Simulation summary

Calculations on CTaZr in C2/m with r2SCAN yield a mean atomic volume of 15.4 Å^3/atom.

Calculations on YAG (Y3Al5O12) in Ia-3d with r2SCAN yield a mean atomic volume of 10.8 Å^3/atom. As measured, Y3Al5O12 (Ia-3d) has a volume of 10.83 Å³/atom (diffraction).

Calculations on Ba6Cu5Ge4Li5MgS24Si2 in P1 with r2SCAN yield a mean atomic volume of 22.8 Å^3/atom.

Calculations on As2O9SrTa2 in R-3m with r2SCAN yield a mean atomic volume of 15.0 Å^3/atom.

With r2SCAN, we obtain for beryllium silicon nitride (BeSiN2) in Pmc21 a mean atomic volume of 8.3 Å^3/atom. In experiments on BeSiN2 (Pna21), the volume is 8.36 Å³/atom (diffraction).

Calculations on Ba7Ca8NiO32 in P1 with PBE0 yield a mean atomic volume of 14.5 Å^3/atom.

Calculations on HfO6ScTa in Pbcn with HSE06 yield a mean atomic volume of 11.8 Å^3/atom.

With HSE06, we obtain for As3KO6 in I-4 a mean atomic volume of 23.1 Å^3/atom.

With r2SCAN, we obtain for ClFO4ThY2 in P-3m1 a mean atomic volume of 16.1 Å^3/atom.

Calculations on BCdNO in R-3c with r2SCAN yield a mean atomic volume of 10.8 Å^3/atom.

With HSE06, we obtain for Pt2SSe in P-4 a mean atomic volume of 18.4 Å^3/atom.

Calculations on Na7O6P in Pna21 with r2SCAN yield a mean atomic volume of 13.5 Å^3/atom.

With HSE06, we obtain for O8Sr3Ta2 in Pc a mean atomic volume of 15.4 Å^3/atom.

Calculations on AlGdIn14Sb32Sn8Zn8 in P-4 with r2SCAN+rVV10 yield a mean atomic volume of 32.9 Å^3/atom.

Calculations on AlBiO4 in P-421m with r2SCAN yield a mean atomic volume of 11.2 Å^3/atom.

Calculations on Cs4Na3CaAsTe3 in C2/m with HSE06+D3 yield a mean atomic volume of 36.5 Å^3/atom.

With r2SCAN+rVV10, we obtain for Ge24MoSbSn7Te31 in R3m a mean atomic volume of 28.2 Å^3/atom.

With r2SCAN, we obtain for Hf2Nb3C2 in I4/mmm a mean atomic volume of 15.3 Å^3/atom.

Calculations on Mg6O9Sc2 in P-31m with r2SCAN yield a mean atomic volume of 10.2 Å^3/atom.

With r2SCAN+rVV10, we obtain for AlFO4Sr3 in Pnma a mean atomic volume of 14.4 Å^3/atom.

With r2SCAN, we obtain for AsBaFSr in P-1 a mean atomic volume of 28.6 Å^3/atom.

Calculations on BaCa3Cu4N4 in P-42m with r2SCAN yield a mean atomic volume of 16.3 Å^3/atom.

Calculations on ScW6O12 in R-3 with r2SCAN yield a mean atomic volume of 12.2 Å^3/atom.

With r2SCAN, we obtain for As3IrRh5 in Imm2 a mean atomic volume of 15.4 Å^3/atom.

With HSE06, we obtain for N2TeTh2 in I4/mmm a mean atomic volume of 21.9 Å^3/atom. In experiments on it, the volume is 21.81 Å³/atom (diffraction).

Calculations on LaTaO4 in Cmc21 with r2SCAN yield a mean atomic volume of 13.7 Å^3/atom. Experiment gives it a volume of 13.70 Å³/atom (diffraction).

Calculations on InLiSe3SiTe in P1 with r2SCAN+rVV10 yield a mean atomic volume of 26.8 Å^3/atom.

Calculations on CaGeTeTh in P4/mmm with r2SCAN+rVV10 yield a mean atomic volume of 29.7 Å^3/atom.

With r2SCAN, we obtain for Sb5Zr4 in P63/mcm a mean atomic volume of 23.4 Å^3/atom.

With r2SCAN+rVV10, we obtain for Ag7Cl42LiRb13Tb7 in R3 a mean atomic volume of 28.5 Å^3/atom.

Calculations on InN2Zr3 in P63/mmc with r2SCAN yield a mean atomic volume of 15.6 Å^3/atom.

With r2SCANh, we obtain for Ag11Hg6InGe6S24 in P1 a mean atomic volume of 23.4 Å^3/atom.